Simulation summary

Task: estimate the GGA-PBE result for Fe6LuSn6 (P6/mmm).
Answer: cell volume per atom 17.3 Å3/atom

Task: estimate the SCC-DFTB (tight binding) result for hexagonal diamond (C) (under biaxial strain of +2% in the (0001) plane).
Answer: cell volume per atom 5.9 Å3/atom
Measurements on unstrained C (P63/mmc) find a volume of 5.66 Å³/atom (diffraction).